rhombohedral AlSiP (R3m, #160) by r2SCAN → computed VBM–CBM gap 1.39 eV
rhombohedral MgZrO3 (R32, #155) by DSH → computed VBM–CBM gap 6.39 eV
rhombohedral TaTe2 (R3m, #160) by r2SCAN → computed VBM–CBM gap 0.00 eV [experimental value: TaTe2 (C2/m): band gap 0 eV (metallic, no gap)]
trigonal HfMoS3Te (P3m1, #156), under biaxial strain of +1.6% in the (0001) plane, other dimensions fixed by rVV10 → computed VBM–CBM gap 0.00 eV
rock-salt BaO (Fm-3m), +1% biaxial strain in the (110) plane by HSE06 → computed VBM–CBM gap 3.34 eV [experimental value: unstrained BaO (Fm-3m): band gap 3.9 eV]
orthorhombic Al2B3N5 (Imm2, #44), -2% (001) biaxial strain by B1WC → computed VBM–CBM gap 4.11 eV
rhombohedral TeSO6 (R-3, #148), at the lattice parameters of TeSeO6 by DD-RSH-CAM → computed VBM–CBM gap 2.97 eV
Al3P2As (P63mc) by RS-DDH → computed VBM–CBM gap 2.44 eV
Hf2PtNiGe2 (R3m) by TPSS → computed VBM–CBM gap 0.66 eV
monoclinic Ce2Co2Si3Ge3 (C2, #5) by r2SCAN+rVV10 → computed VBM–CBM gap 0.00 eV
CuAu-ordered CuAlSe2, +1.6% [110] uniaxial strain by sX-LDA → computed VBM–CBM gap 1.81 eV [experimental value: unstrained CuAlSe2 (I-42d): band gap 2.67 eV (direct)]
orthorhombic InS (Pnnm, #58), under biaxial strain of -4.5% in the (010) plane, other dimensions fixed by HSE06 (remark: doubtful: the result may owe much to the strain of another method's geometry) → computed VBM–CBM gap 1.63 eV [experimental value: unstrained InS (orthorhombic, Pnnm): band gap 1.9 eV]
tetragonal Al2BAs3 (I-4m2, #119) by B3LYP → computed VBM–CBM gap 2.24 eV
rhombohedral ZnPb3Te4 (R3m, #160) by HSE12s → computed VBM–CBM gap 0.95 eV
orthorhombic Ag2SnTe3 (Cmc2_1, #36) by HSE06 → computed VBM–CBM gap 0.62 eV [experimental value: Ag2SnTe3 (phase not stated): band gap 0.08 eV (electrical)]
tetragonal SrMg2Hf2O7 (I4/mmm, #139) by r2SCAN+D3(BJ) → computed VBM–CBM gap 4.29 eV